Computed values

At the r²SCAN+rVV10 level, TaAu2AgTe4 (space group #85) shows a V/N of 37.9 Å3/atom.
According to r²SCAN+U, Al5Be4Cu3O16 (space group #2) has a V/N of 8.4 Å3/atom.
At the r²SCAN level, ordered In0.8Al0.2N (space group #4) shows a V/N of 14.4 Å3/atom.
According to r²SCAN+rVV10, RuPdTe4 (space group #14) has a V/N of 23.2 Å3/atom.
At the r²SCAN level, NbBiNa2O6 (space group #146) shows a V/N of 12.4 Å3/atom.
According to LDA, MnP-type WP (space group Pnma) has a V/N of 14.1 Å3/atom. When it is measured, the volume is 14.39 Å³/atom (diffraction).
According to HSE06, Sn2BaO5 (space group #63) has a V/N of 14.6 Å3/atom.
At the r²SCAN+U level, fresnoite-type V3Tl2O8 shows a V/N of 16.7 Å3/atom.
At the r²SCAN level, Rh31OsGe16 (space group #6) shows a V/N of 14.0 Å3/atom.
At the r²SCAN+rVV10 level, Cu3Al5As2Se6 (space group I213) shows a V/N of 21.7 Å3/atom.
According to r²SCAN, Tl2Zr2Hf2C3 (space group #166) (NM calculation) has a V/N of 16.9 Å3/atom.
According to r²SCAN+rVV10, Ga2PtNa (space group #62) has a V/N of 17.9 Å3/atom.
According to r²SCAN+rVV10, cadmium telluride (space group #46) has a V/N of 39.0 Å3/atom. When CdTe (F-43m) is measured, the volume is 34.01 Å³/atom (diffraction).
According to r²SCAN+rVV10, Rb3Zn4GaF12 (space group I4mm) has a V/N of 13.5 Å3/atom.
According to r²SCAN, Al2RuFe2Si3 (space group #2) has a V/N of 12.7 Å3/atom.
At the r²SCAN level, Hg2HfB (space group #164) shows a V/N of 17.5 Å3/atom.
At the r²SCAN0 level, BaMgH3Br (space group Pnma) shows a V/N of 17.9 Å3/atom.
At the HSE06+D3 level, N8H32ClO32I7 (space group #1) shows a V/N of 11.0 Å3/atom.
At the r²SCAN level, Sr21Ba6O26 (space group #107) shows a V/N of 18.6 Å3/atom.
At the HSE06+D3 level, Mo2TiO7F2 (space group #15) shows a V/N of 12.8 Å3/atom.
According to HSE06+D3, CuCsTe (space group #129) has a V/N of 29.1 Å3/atom.
At the HSE06 level, ZnCu16Y7O32 (space group #1) shows a V/N of 10.7 Å3/atom.
At the r²SCAN level, Si2As2H7 (space group P-1) shows a V/N of 16.6 Å3/atom.
At the r²SCAN level, NbHf3RbN5 (space group #160) shows a V/N of 13.0 Å3/atom.
At the r²SCAN+rVV10 level, La2BaGeSe2 (space group #164) shows a V/N of 31.7 Å3/atom.
According to HSE06, calcium cyanamide (space group #166) has a V/N of 14.6 Å3/atom. Measurements on it find a volume of 14.54 Å³/atom (diffraction).
According to r²SCAN, Mg35Ir (space group P-6m2) has a V/N of 21.6 Å3/atom.
According to HSE06+D3, Al2MgSi2As2 (space group #166) has a V/N of 20.1 Å3/atom.
At the r²SCAN level, Pd3Th (space group #194) shows a V/N of 18.5 Å3/atom.
According to r²SCAN, V4Mg2B9 (space group #166) has a V/N of 9.2 Å3/atom.
According to r²SCAN, MoGa6In8SiF32 (space group #12) has a V/N of 16.0 Å3/atom.
At the r²SCAN level, Sc7Y3O14 (space group #8) shows a V/N of 11.6 Å3/atom.